compound; space group; system; experiment; method; remark; result
NbW2MoSe8; P3m1; -1.2% biaxial strain in the (0001) plane; -; GFN1-xTB (tight binding); -; cell volume per atom 18.4 A^3/atom
Re3Ir; I4/mmm; +1% biaxial strain in the (001) plane; -; MACE-MPA-0 (machine-learned potential); -; cell volume per atom 15.0 A^3/atom
monoclinic Nb3Hf2C2N3; C2/m; -; -; DFT (PBEsol); -; DOS near EF (about ±0.2 eV) 0.369 states/eV per atom
monoclinic barium copper arsenide (BaCu2As2); C2/m; -; -; DFT (PBEsol); doubtful: it includes the strain energy of another functional's geometry; formation energy per atom -0.51 eV atom⁻¹
Na4CdTl3; P-4m2; -; -; PET-OMAD-S (machine-learned potential); -; cell volume per atom 25.1 A^3/atom
Pr2O3; P6/mmm; -; -; DFT-LDA; -; magnetization M 0.78 μ_B/atom
PtSSe; P-6m2; -; -; LDA (VWN); -; DOS near EF (about ±0.2 eV) 0.575 states/eV per atom
tetragonal lead bismuth niobium oxide (Pb2BiNbO6); P4/mmm; -; -; DFT (PBEsol); doubtful: it includes the strain energy of another functional's geometry; formation energy per atom -1.52 eV atom⁻¹
L12 Ni3Fe; Pm-3m; -; volume = 11.14 Å³/atom (diffraction); SCAN; -; cell volume per atom 10.7 A^3/atom
SnHfSe2Te2; -; 2D slab, strained -1.5% along both in-plane axes; -; DFT (PBE); -; "mean distance to the closest neighbouring atom 2.749 Å; out-of-plane distance between the outermost atoms 3.466 Å; shortest Sn–neighbor distance in the first coordination shell 2.774 Å; maximum first-shell Sn–neighbour separation r_max 2.956 Å"
tetragonal intermetallic FeCo2Ni; P4/mmm; -; -; DFT (PBEsol); -; "length of lattice vector a 3.477 Å; unit-cell parameter c 3.502 Å; density 9.115 g/cm3; mean distance to the closest neighbouring atom 2.459 Å"
orthorhombic ordered Sn0.5625Si0.4375; Cmm2; (001)-plane biaxial strain: -0.8%; -; DFT (PBEsol); -; "maximum first-shell Sn–neighbour separation r_max 2.769 Å; ε⊥ (normal to the (001) plane) 0.736 %"
monoclinic yttrium oxide; C2/m; using the La2O3 cell parameters; unstrained Y2O3 (Ia-3): band gap = 5.5 eV; DFT (PBEsol); -; theoretical band gap 3.47 eV
Al2AsSb; R3m; -; -; PET-MAD-S 1.6 (machine-learned potential); without LO-TO splitting; maximum zone-center phonon frequency (no LO-TO splitting) 351 cm^-1
AuSbAsI; P3m1; at 2 GPa; -; DFT (PBE); doubtful; unit-cell parameter c 22.23 Å
Ti8CN7; Cmmm; +2% biaxial strain in the (001) plane; -; PET-OMat-S (machine-learned potential); -; "strain energy 13.05 meV per atom; mean in-plane stress σ∥ (positive = tensile) 10.29 GPa"
monoclinic yttrium scandium gallium nitride (YSc6GaN8); Pm; -; -; SevenNet-l3i5 (machine-learned potential); without LO-TO splitting; maximum zone-center phonon frequency (no LO-TO splitting) 665 cm^-1
H2O; P42nm; -; H2O (R-3): volume = 8.32 Å³/atom (diffraction); DFT-LDA; -; cell volume per atom 5.2 A^3/atom
SnSi5; I-4m2; -; -; DFT (PBEsol); -; "GH 51.05 GPa; E_VRH 126.7 GPa; elastic modulus C11 157.7 GPa; elastic modulus C12 31.69 GPa; elastic modulus C13 55.61 GPa"
cubic perovskite barium zirconate; -; (110)-plane biaxial strain: +1%; unstrained BaZrO3 (Pm-3m): volume = 14.73 Å³/atom (diffraction); MACE-MPA-0+D3(BJ) (machine-learned potential); -; cell volume per atom 15.4 A^3/atom
beta-H2NiO2; -; starting from the C2/m structure; formation enthalpy = -529.7 kJ/mol (298 K); r2SCAN+rVV10; -; formation energy per atom -1.15 eV atom⁻¹
monoclinic Mo3GeSi5; Cm; -; -; PET-OMat-S (machine-learned potential); -; bulk modulus 194 GPa
cubic intermetallic Nb3Mo; Fm-3m; -; -; r2SCAN meta-GGA; -; cell volume per atom 17.3 A^3/atom
cubic intermetallic Zn3Mn; Pm-3m; -; volume = 14.38 Å³/atom (diffraction); DFT (PBEsol); not the ground state; cell volume per atom 13.0 A^3/atom